DFT results

trigonal ordered GaP0.5As0.5 [P3m1], ordered P3m1 structure with 17% unlike-atom pairs; r2SCAN meta-GGA; volume 21.5 Å³/atom
cubic ordered Si0.5Ge0.5C2As4 [P-43m]; r2SCAN meta-GGA; density of states within about 0.4 eV of the Fermi level 0.802 states/eV per atom
rock-salt scandium antimonide [Fm-3m]; GGA-PBE; bulk modulus 66 GPa; vs measured: bulk modulus 58 GPa
rhombohedral SrTiNi2Bi2 [R3m], +0.8% equibiaxial strain in (0001); GGA-PBEsol; energy relative to the unstrained cell 1.009 meV/atom; mean in-plane stress, positive in tension 1.115 GPa
rhombohedral TiMo4 [R-3m]; GGA-PBE; density of states within about 0.2 eV of the Fermi level 0.898 states/eV per atom
ordered Cd0.75Zn0.25Cl2, sheet; r2SCAN meta-GGA; calculated band gap 4.97 eV
orthorhombic SrMnPbO4 [P212121]; PBE+U; calculated gap between filled and empty bands at the mesh's k-points, which can be wider than the band gap (0 if under 0.1 eV) 0.73 eV
monoclinic BeZnSTe [Cm], +1.6% equibiaxial strain in (001); MACE-MPA-0 (machine-learned potential); energy relative to the unstrained cell 3.079 meV/atom; mean in-plane stress, positive in tension 1.443 GPa
ruthenium (Ru), under 4 GPa; EAM (force field); elastic constant C44 191.5 GPa; vs measured: Ru (hcp, P63/mmc) at ambient pressure: C44 180.6 GPa
NbSeTe [P3m1], +2.25% biaxial strain in the (0001) plane; PBE+D3(BJ); strain normal to the (0001) plane -1.054 %
hexagonal Ta3C2Si [P63/mmc]; PET-OMat-S (machine-learned potential); volume 12.9 Å³/atom
trigonal ordered Sn0.125Si0.875C [P3m1]; PBE0@PBE; calculated band gap 2.35 eV
Pd8GeSi7 [Cm]; r2SCAN meta-GGA; calculated band gap 0.00 eV
orthorhombic AuAg2Bi2 [Cmce], under 0.5 GPa; r2SCAN meta-GGA; longest distance from Ag to its first shell of neighbours 3.017 Å; change in volume -0.717 %
Hg2TeS [Ima2]; GGA-PBE (remark: doubtful: it includes the strain energy of another functional's geometry); formation energy 0.15 eV/atom
Mg2ZrHfS6 [R3]; HSE06 hybrid DFT; calculated band gap 2.58 eV
hexagonal close-packed thallium, -1% equibiaxial strain in (0001); PET-OMAD-S (machine-learned potential); energy relative to the unstrained cell 0.850 meV/atom; mean in-plane stress, positive in tension -0.491 GPa
tetragonal LaYAl2O6 [P4/mmm], under 3 GPa; GGA-PBEsol; volume 10.2 Å³/atom
L12 Fe3Ga, -1.5% equibiaxial strain in (001); GGA-PBE; net magnetic moment 1.72 μB/atom
rhombohedral Nd2Mn4Ni13 [R3m]; GGA-PBE; lattice constant a 8.450 Å; lattice constant c 12.32 Å
tetragonal ordered MgSe0.25Te0.75 [P-4m2]; r2SCAN meta-GGA; volume 31.7 Å³/atom
orthorhombic strontium hafnate (SrHfO3) [Amm2]; PET-OMAD-S (machine-learned potential); volume 13.8 Å³/atom
Al5GaAs4Sb2 [P1], -1% biaxial strain in the (100) plane; PBE0@PBE; calculated band gap 2.19 eV
V2AlC MAX phase [P63/mmc], +3% uniaxial strain along [0001], other dimensions held; DFT-LDA; density of states within about 0.2 eV of the Fermi level 0.567 states/eV per atom; energy relative to the unstrained cell 10.71 meV/atom; uniaxial stress, positive in tension 9.700 GPa
orthorhombic ordered SrZr0.25Ti0.75O3 [Pmmm], under 2 GPa; GGA-PBEsol; mean electron effective mass 0.59 m_e
delafossite InCuO2 [R-3m], under 1.5 GPa; DFT-LDA; calculated smallest direct gap 0.749 eV
CoAgCu2 [P2/m]; EAM (force field); shear modulus (Hill average) 31.23 GPa; Young's modulus (Hill average) 86.53 GPa; Poisson's ratio (Hill average) 0.386; longitudinal speed of sound in a polycrystal 4.278 km/s; transverse speed of sound in a polycrystal 1.846 km/s; elastic Debye temperature 262.0 K
PdNiB2 [Pmn21]; PET-OMat-S (machine-learned potential) (remark: without LO-TO splitting); highest zone-center phonon frequency 759 cm-1
CsCl-type iron monoaluminide, (001) plane strained biaxially by +1.6%, remaining dimensions unchanged; r2SCAN meta-GGA; density of states within about 0.2 eV of the Fermi level 1.144 states/eV per atom; mean Fermi velocity 3.195 10⁵ m/s; spin polarisation near the Fermi level -70.08 %; largest spin moment on one atom 2.186 μB; vs measured: unstrained FeAl (Pm-3m): ordered moment 0 μB (for Fe)
tetragonal ordered ZnS0.5Se0.5 [P-4m2], +0.5% equibiaxial strain in (001); GGA-PBE; mean electron effective mass 0.13 m_e
cubic diniobium carbide (Nb2C) [Fd-3m]; GGA-PBEsol (remark: doubtful: it includes the strain energy of another functional's geometry); formation energy -0.46 eV/atom; vs measured: Nb2C (Mo2C type, hexagonal, P63/mmc): formation enthalpy -190 kJ/mol (298 K)
4H-copper, uniaxial strain ∥ [11-20]: +1.5%; GGA-PBEsol; lowest optical phonon at the zone centre (negative if imaginary) 80.44 cm⁻¹